Within MACE-MPA-0 (machine-learned potential), the calcium thallium iodide CaTl₂I₄ (#12) (pressurized to 2 GPa) is found to have a volume of 38.6 Å³ per atom.
ordered AlAs₀.₄P₀.₆ (#160) (under biaxial strain of +1.5% in the (0001) plane) was studied in SCAN+rVV10, where its volume equals 21.7 Å³ per atom.
MgSc2SnO6 (R3) (at 4 GPa) was studied in rigid-ion Morse (force field), where its volume equals 11.4 Å³ per atom.
Within revTPSS, the barium ruthenium nickel germanide BaRuNiGe₂ (#119) is found to have a volume of 20.1 Å³ per atom.
ScIr₂Ga intermetallic (#225) (under biaxial strain of -2% in the (110) plane) was studied in DFT-PBEsol, where its volume equals 14.4 Å³ per atom.
the scandium sodium copper oxide Sc₂NaCuO₄ (#166) (periodic 1/1 multilayer) was studied in DFT-PBEsol, where its volume equals 13.3 Å³ per atom.
Bi3SbTe6 (Cm) was studied in rVV10, where its volume equals 36.4 Å³ per atom.
Within PET-OMAD-S (machine-learned potential), the hafnium palladium germanide HfPdGe (#62) is found to have a volume of 16.5 Å³ per atom.
the platinum telluride PtTe (#166) (under biaxial strain of +1.6% in the (0001) plane) was studied in rVV10, where its volume equals 24.7 Å³ per atom. As measured, unstrained PtTe (R-3m) has a volume of 22.65 Å³/atom (diffraction).
Within SCAN+rVV10, CdInPTe (R3m) is found to have a volume of 29.5 Å³ per atom.
Within DFT-PBEsol, the zirconium niobium silicide Zr₂NbSi₂ (#127) is found to have a volume of 17.3 Å³ per atom.
the tantalum cobalt boride TaCo₂B₂ (#139) was studied in hybrid DFT (HSE06), where its volume equals 9.4 Å³ per atom.
AgSrI₅Br (#1) was studied in DFT-PBEsol, where its volume equals 40.4 Å³ per atom.
Within SCAN, Rb2Ca2SbBi (P4mm) is found to have a volume of 41.9 Å³ per atom.
ordered BiSeI₀.₂₅Br₀.₇₅ (#8) was studied in HSE06+D3(BJ), where its volume equals 31.1 Å³ per atom.
Within TPSS, Ti6HfAl (P-6m2) is found to have a volume of 17.4 Å³ per atom.
Ba2PbSrO4 (P4/mmm) was studied in DFT (r2SCAN), where its volume equals 19.4 Å³ per atom.
the magnesium cadmium palladium silicide MgCdPd₃Si (#160) was studied in MACE-MPA-0 (machine-learned potential), where its volume equals 16.5 Å³ per atom.
MnPdNi10 (C2/m) was studied in r²SCAN+rVV10, where its volume equals 11.1 Å³ per atom.
Within rigid-ion Morse (force field), antifluorite Li₂O (+4.5% [111] uniaxial strain) is found to have a volume of 8.4 Å³ per atom. In the lab, unstrained Li2O (Fm-3m) shows a volume of 8.22 Å³/atom (diffraction).
Within DFT-PBEsol, SnZnAg₂Se₃S (#8) is found to have a volume of 24.7 Å³ per atom.
Within SCAN+rVV10, SrCdO2 (Pnma) is found to have a volume of 15.1 Å³ per atom.
LaW₂Al₄ intermetallic (#139) was studied in MACE-MPA-0 (machine-learned potential), where its volume equals 18.1 Å³ per atom.
Within HISS, layered perovskite MnRb₂F₄ is found to have a volume of 17.8 Å³ per atom.